PBE run on zinc-blende SiC(110) slab, 6.2 Å film, hydrogen-capped finished: ionization potential = 5.16 eV
LDA run on NbW3S4Se4, sheet (remark: doubtful: it includes the strain energy of another functional's geometry) finished: energy of formation = -0.81 eV per atom
r2SCAN run on K2Au3(100) slab in Immm, no. 71, 9.7 Å film (remark: doubtful) finished: work function = 2.78 eV
r2SCAN run on Sn6C5Ge in P3m1, no. 156, N_C center (site 2 of 5), 20% N (remark: doubtful: the average over energy may be far from the value at the Fermi level itself, and can even change the other way) finished: density of states within about 0.4 eV of the Fermi level = 0.264 states/eV per atom
PBEsol run on ordered CdSe0.5S0.25Te0.25 in Pm, no. 6 finished: mean electron mass = 0.06 electron masses
SevenNet-l3i5 (machine-learned potential) run on Ta2NbRu3(110) slab in P4/mmm, no. 123, 8.7 Å film finished: surface energy = 1.81 J/m²
RPBE run on Ta2O5 in Cmmm, no. 65, neutral Cu_i center, under +1.5% of biaxial strain in the (001) plane, 42-atom cell finished: calculated widest gap near the Fermi level = 1.175 eV, calculated gap between filled and empty levels = 0.000 eV [expt.: undoped Ta2O5 (phase not stated): band gap 3.9 eV]
PBE run on Lu2CaS4 in I41/amd, no. 141, In_Ca center, 1 in 4 finished: substitution energy = 3.50 eV
PBEsol run on CuZnO2(110) slab in Pmma, no. 51, 7.8 Å film finished: mean distance to the nearest neighbour = 1.911 Å, distance between the film's outermost nuclei = 4.794 Å, shortest distance between two atoms = 1.838 Å
PBE+D3 run on Mg2ZnCl6 in C2/m, no. 12, 2D sheet, 2 layers finished: ionization potential = 7.91 eV
PBEsol run on ordered NiGe0.5Si0.5, thin (100)-oriented layer, about 9 Å thick, with Ti for the outermost Ge finished: density of states within about 0.2 eV of the Fermi level = 0.509 states/eV per atom
LDA run on BaCuNiAs2(100) slab in I-4m2, no. 119, 8.4 Å film finished: calculated band gap = 0.00 eV
r2SCAN+rVV10 run on HfSnO4(010) slab in Cmmm, no. 65, 10.4 Å film finished: ionization potential = 7.29 eV
PBE run on beta-Si3N4 in P63/m, no. 176, neutral H_i center, 42-atom cell (remark: doubtful: the moment doesn't fit the electron count, so bands are partly filled on this k-mesh) finished: net spin moment of the cell = 0.554 μB, largest spin moment on one atom = 0.019 μB
SevenNet-0 (machine-learned potential) run on BTaO4 in I41/amd finished: volume = 9.1 Å³ per atom [expt.: volume 8.82 Å³/atom (diffraction)]
PBE run on HfSnSi2O8 in Immm, no. 71 finished: hole mass (harmonic mean over directions) = 1.599 m_e
PBEsol run on t-LaVO4(110) slab, 7.9 Å film finished: calculated smallest direct gap = 2.909 eV
SevenNet-l3i5 (machine-learned potential) run on polar orthorhombic ZrO2 finished: volume = 11.8 Å³ per atom [expt.: volume 11.28 Å³/atom (diffraction)]
LDA run on ordered KBa1.5SrCa0.5 in R3m, no. 160 (remark: doubtful: it includes the strain energy of another functional's geometry) finished: energy of formation = 0.16 eV per atom
PBE run on WMo2 in P-3m1, no. 164 finished: volume = 15.9 Å³ per atom
LDA run on ordered InSe0.5S0.5 in Cm, no. 8, 2D sheet, 3 layers finished: ionization potential = 5.76 eV
r2SCAN+D3(BJ)-ATM run on Ag3AuAs4O12 in C2 (remark: doubtful: it includes the strain energy of another functional's geometry) finished: energy of mixing from AgAsO3 and AuAsO3 in the C2/c structure = 13.12 meV/atom
r2SCAN run on NaSbO2 in C2/c finished: lattice constant a = 7.513 Å, lattice constant b = 7.528 Å, lattice constant c = 5.544 Å, density = 4.799 g/cm³, mean distance to the nearest neighbour = 2.058 Å, β of the conventional cell = 128.7 °
MACE-MPA-0 (machine-learned potential) run on Ti2CoCuSb2 in R3m, no. 160 finished: volume = 17.5 Å³ per atom
PW91 run on InGa3Al2N6 in P-4m2, no. 115, Pb_In center, 1 in 4 finished: calculated widest gap near the Fermi level = 1.132 eV, calculated gap between filled and empty levels = 0.000 eV
LDA+SOC run on InGaSe2 in P63mc, sheet, 2 layers (remark: doubtful) finished: ionization potential = 5.94 eV
LDA run on ordered Si0.5Ge0.5O2 in P21/c, no. 14 finished: calculated band gap = 1.66 eV
PBE run on YSc2N3(001) slab in Cmcm, no. 63, 9.3 Å film finished: ionization potential = 3.33 eV
SevenNet-0 (machine-learned potential) run on Pt3PdGeSi3 in Pm, no. 6, Al_Si center (next to 1 Pd, 5 Pt and 2 Si), 1 in 12 finished: substitution energy = -0.84 eV
PBE run on ordered GaP0.5Sb0.5 in R3m, no. 160 finished: lattice constant a = 4.146 Å, lattice constant c = 20.39 Å, density = 4.795 g/cm³, mean distance to the nearest neighbour = 2.465 Å, shortest distance between two atoms = 2.380 Å
PBEsol run on ordered FeSe0.5Te0.5(100) slab in Pmmn, no. 59, 5.8 Å film finished: mean distance to the nearest neighbour = 2.359 Å, distance between the film's outermost nuclei = 4.114 Å, shortest distance between two atoms = 2.280 Å
PBEsol run on CoNiB2(100) slab in P21/m, no. 11, 7.4 Å film finished: mean distance to the nearest neighbour = 1.907 Å, distance between the film's outermost nuclei = 6.116 Å, shortest distance between two atoms = 1.704 Å